## In5O5(OH)Cl4 (P2_1/m, No. 11)
optB86b-vdW results
cell volume per atom: 18 Å³/atom

## HfTa2C2 (P6_3mc, No. 186)
DFT-r2SCAN results
cell volume per atom: 13 Å³/atom

## Na8Mg9Al6SiP16 (P1, No. 1)
HSEsol results
cell volume per atom: 20 Å³/atom

## CaHfO3 (Cmcm, No. 63)
DFT-r2SCAN results
cell volume per atom: 12 Å³/atom

## Ca2Rh12As7 (P-6, No. 174)
r2SCAN+rVV10 results
cell volume per atom: 16 Å³/atom

## LiThNH2 (P4/mmm, No. 123)
DFT-r2SCAN results
cell volume per atom: 10 Å³/atom

## SnSO4 (Pnma, No. 62)
DFT-r2SCAN results
cell volume per atom: 15 Å³/atom
lab value: volume = 13.87 Å³/atom (diffraction)

## Ti9O17 (Cm)
DFT-r2SCAN results
cell volume per atom: 11 Å³/atom
lab value: Ti9O17 (P-1): volume = 10.53 Å³/atom (diffraction)